Calculated properties

crystal, symmetry, case, functional, remark, result, observed
In2AlN3, P-3m1, -2.4% biaxial strain in the (0001) plane, hybrid DFT (HSE06), -, calculated Eg 2.44 eV, -
Al2CuRh, No. 123, -, WC, -, electronic DOS in a window of about ±0.4 eV centered on the Fermi energy 0.363 states/eV per atom, -
Cu2GeSTe2, Imm2, +1.5% uniaxial strain along [001], DFT (r2SCAN), -, lowest optical phonon frequency at Γ (imaginary shown as negative) 54.22 1/cm, -
La2SnY, No. 123, -, DFT (PBEsol), -, "C13 39.38 GPa; C33 87.30 GPa; C44 43.44 GPa; intraband plasma frequency ωp (isotropic average) 3.686 eV; ωp (basal plane) 3.680 eV; ħω_p,c 3.699 eV", -
HfSn2GeO8, Cmm2, -, r²SCAN+D3(BJ), without LO-TO splitting, highest phonon wavenumber at q = 0 (without LO–TO splitting) 804 1/cm, -
CdHgSSe3Zn2, No. 8, "(001) biaxial strain, ε∥ = +1.5%, ε⊥ = 0", DFT (PBEsol), without LO-TO splitting, highest phonon wavenumber at q = 0 (without LO–TO splitting) 258 1/cm, -
BaLa2O4, Fd-3m, -, DFT (PBEsol), -, formation enthalpy -3.21 eV per atom, -
CdHgZn2Te4, Amm2, -, DFT (r2SCAN), -, formation enthalpy -0.46 eV per atom, -
Mg4HgZnO6, P-3m1, -, DFT (r2SCAN), -, average volume per atom 10.2 Å3/atom, -
AuC4K3N4, No. 161, -, DFT (r2SCAN), -, static relative permittivity 6.0, -
NiAs-type SnCu, P63/mmc, +1% biaxial strain in the (0001) plane, DFT (r2SCAN), -, out-of-plane strain ε⊥ for the (0001) orientation -0.637 %, -
Al2In2NSb3, No. 25, -, rMS-RPBEl, -, average volume per atom 26.1 Å3/atom, -
AsB3InN3, No. 160, -, HISS+SOC, -, average volume per atom 9.9 Å3/atom, -
CGeSi3, No. 160, -, mBEEF, -, calculated Eg 0.00 eV, -
B2 AlCo, No. 221, -, DFT-LDA, -, electronic DOS in a window of about ±0.4 eV centered on the Fermi energy 0.473 states/eV per atom, -
SrMg2PAs, P3m1, -, hybrid DFT (HSE06), -, calculated minimum direct band gap 2.632 eV, -
perovskite AlCTi3, -, -, DFT-LDA, without LO-TO splitting, highest phonon wavenumber at q = 0 (without LO–TO splitting) 729 1/cm, -
AgNiPtZn, No. 119, -, DFT (r2SCAN), -, average volume per atom 14.0 Å3/atom, -
CuO2Sc, No. 113, -, GAM, -, formation enthalpy -1.78 eV per atom, -
LuO4Ta, No. 36, -, hybrid DFT (HSE06), without LO-TO splitting, highest phonon wavenumber at q = 0 (without LO–TO splitting) 938 1/cm, -
AlIrW6, No. 200, -, HSE12, -, calculated Eg 0.00 eV, -
ZrTiSe4, P2/m, -3% uniaxial strain along [010], optB88-vdW, -, average volume per atom 24.0 Å3/atom, unstrained ZrTiSe4 (P2/m): volume 23.13 Å³/atom (diffraction)
SrRhGe2Si, I4mm, -, DFT (PBEsol), -, electronic DOS in a window of about ±0.2 eV centered on the Fermi energy 0.352 states/eV per atom; shear modulus (VRH average) 45.76 GPa; polycrystalline Young's modulus (Hill) 118.3 GPa; C11 150.8 GPa; C12 58.53 GPa; C13 69.19 GPa, -
Fr2Ag5AuS4, C2/m, -, DFT (PBEsol), -, hole eff. mass (directional harmonic avg.) 0.543 mₑ; shear modulus (VRH average) 7.15 GPa; polycrystalline Young's modulus (Hill) 18.03 GPa; Γ-point frequency of the computational cell's topmost phonon branch 358.6 1/cm; ν_VRH 0.261; longitudinal acoustic velocity (polycrystalline average) 1.937 km/s, -
AuAg3, I4/mmm, -2% biaxial strain in the (001) plane, EAM (force field), -, E_strain 4.458 meV atom⁻¹; mean biaxial stress (tension positive) -2.254 GPa, -
PdPtZr2, No. 65, -, DFT (PBEsol), -, formation enthalpy -0.78 eV per atom, -
Ge4SSe2Te, C2/m, -, hybrid DFT (HSE06), -, calculated Eg 0.38 eV, -
Ti3Cu4, I4/mmm, -, r²SCAN+rVV10, -, average volume per atom 13.6 Å3/atom, volume 13.86 Å³/atom (diffraction)
RhTa5, No. 123, -, DFT (PBEsol), without LO-TO splitting, highest phonon wavenumber at q = 0 (without LO–TO splitting) 187 1/cm, -
wurtzite BP, No. 186, -, HISS, -, calculated minimum direct band gap 4.070 eV, "BP (F-43m): smallest direct gap 4.25 eV (film, photo- and electroreflectance)"
AlNiSc2, No. 25, -, HISS, -, lowest optical phonon frequency at Γ (imaginary shown as negative) 85.19 1/cm, -
NiSi, No. 12, -, DFT (PBEsol), without LO-TO splitting, highest phonon wavenumber at q = 0 (without LO–TO splitting) 398 1/cm, "NiSi (Pnma): highest zone-centre phonon 398 cm⁻¹ (film, Raman scattering at room temperature)"